First-principles data

formula & symmetry & case & functional & remark & volume per atom [Å³/atom] & lab value \\
\hline
barium platinate & No. 63 & - & DFT-HSE06 & - & 14 & - \\
Pd$_{3}$Cu$_{3}$Au$_{2}$ & Cmmm & - & DFT-PBEsol & - & 14 & - \\
MgAlBr6 & Fm-3m & - & MACE-MPA-0 (machine-learned potential) & - & 34 & - \\
Ca$_{2}$Rh$_{3}$Zn & R$\bar{3}$m & +1% [0001] uniaxial strain & DFT-PBEsol & - & 17 & - \\
Nb$_{5}$Mn$_{4}$Ru & P4/mmm & under biaxial strain of +1% in the (001) plane & DFT-r2SCAN & - & 15 & - \\
SrAu$_{2}$ & P6/mmm & - & PET-OMat-S (machine-learned potential) & - & 26 & SrAu2 (Imma): volume 24.15 Å³/atom (diffraction) \\
PdNi$_{2}$Sn & P4/mmm & - & DFT-PBEsol & - & 14 & - \\
Ag$_{3}$BiSe$_{4}$ & Amm2 & - & MACE-MPA-0 (machine-learned potential) & - & 27 & - \\
GeSn$_{8}$C$_{3}$ & P3m1 & - & PET-OMAD-S (machine-learned potential) & - & 22 & - \\
ZnP2 & R3m & -1% biaxial strain in the (11-20) plane & PET-OMAD-S (machine-learned potential) & - & 15 & unstrained ZnP2 (P43212): volume 19.82 Å³/atom (diffraction) \\
LaIrCoO$_{6}$ & P312 & at p = 8 GPa & GAM & - & 12 & - \\
Lu$_{2}$Mo$_{2}$C$_{3}$ & C2/m & under biaxial strain of +0.75% in the (001) plane & DFT-PBEsol & - & 14 & - \\
NbSI$_{2}$ & C2 & - & r²SCAN+D3(BJ) & - & 31 & - \\
YFeIn & C2/m & at p = 4 GPa & DFT-HSE06 & doubtful: it relaxed to a cell whose proportions differ from the given one's by over 8% & 22 & - \\
CaCuAsF & P4/nmm & -1% [100] uniaxial strain & r²SCAN+D3(BJ) & - & 16 & - \\
Mg$_{2}$In$_{3}$GaO$_{8}$ & R$\bar{3}$m & - & SevenNet-0 (machine-learned potential) & - & 13 & - \\
Ba3Sc2Cr2As2O5 & I4/mmm & -1% biaxial strain in the (100) plane & PET-OMat-S (machine-learned potential) & - & 18 & - \\
Ca$_{5}$Au$_{4}$Mg & P4/mmm & -1.2% [001] uniaxial strain & DFT-PBEsol & - & 24 & - \\
Pb$_{4}$CdS$_{3}$Se$_{2}$ & I4/mmm & +2.4% [001] uniaxial strain & DFT-HSE06 & - & 28 & - \\
GaAl$_{3}$SbAs$_{3}$ & P3m1 & under biaxial strain of +1.2% in the (0001) plane & MACE-MPA-0 (machine-learned potential) & - & 25 & - \\
Sr$_{3}$BiO$_{6}$ & R$\bar{3}$ & - & OFR2 & - & 16 & - \\
Cs$_{3}$TlF$_{4}$ & R3m & - & DFT-HSE06 & - & 27 & - \\
Cs$_{4}$Na$_{2}$SbP & P$\bar{6}$m2 & - & PBEsol+D3(BJ) & - & 37 & - \\
ordered SnS$_{0.2}$Te$_{0.8}$ & R$\bar{3}$m & at p = 4 GPa & PET-OMat-S (machine-learned potential) & - & 29 & - \\
Ca$_{8}$Pd & Fm$\bar{3}$m & - & DFT-r2SCAN & - & 40 & - \\
C18H12Br4 & P-1 & at 2 GPa & r²SCAN+D4 & - & 11 & - \\
Mn$_{2}$CoSn & F$\bar{4}$3m & - & PET-OMat-S (machine-learned potential) & - & 14 & - \\
In$_{7}$GaSe$_{4}$S$_{4}$ & P3m1 & - & HSE06+D3 & - & 28 & - \\
TlSr$_{2}$BiO$_{5}$ & Immm & - & SevenNet-l3i5 (machine-learned potential) & - & 18 & - \\
RuGa$_{2}$ & Fddd & - & DFT-PBEsol & - & 14 & - \\
Mg3PN3 & P63/mmc & at 1.5 GPa & PET-OMAD-S+D3(BJ) (machine-learned potential) & - & 13 & - \\
TaNb$_{2}$Co$_{2}$Al$_{7}$ & Cm & -0.75% [010] uniaxial strain & PET-OMat-S (machine-learned potential) & - & 15 & - \\